crystal & symmetry & method & remark & result & expt. \\
\hline
In2VAsSe6 & Imma, orthorhombic & r2SCAN+rVV10 & the magnetic order is undecided & maximum local moment m_max 2.02 μ_B; saturation magnetic polarisation Js 0.09 T; spin polarization ratio at the Fermi energy (absolute value) 100 %; energy gain of the FM state over the most stable alternative spin configuration 1 meV per magnetic atom & - \\
AsTeCl & P3c1, trigonal & r2SCAN+rVV10 & - & mass per unit volume 4.68 g/cm3; formation energy ΔEcp relative to the most competing phases 21 meV atom⁻¹; cohesion energy 2.68 eV atom⁻¹ & - \\
WC-type VN & - & HSE & - & bulk modulus calculated with the HSE06 hybrid functional 387 GPa; shear modulus (HSE06) 305 GPa; E (HSE06) 725 GPa & VN (Fm-3m): bulk modulus = 267.7 GPa (film, from elastic constants measured by line-focus acoustic microscopy); VN (NaCl type, Fm-3m): shear modulus = 142 GPa; VN (cubic, Fm-3m): Young's modulus = 380 GPa (298 K) \\
MgMnTa2Se6 & P1, triclinic & r2SCAN+rVV10 & - & cell volume per atom 21.9 A^3/atom & - \\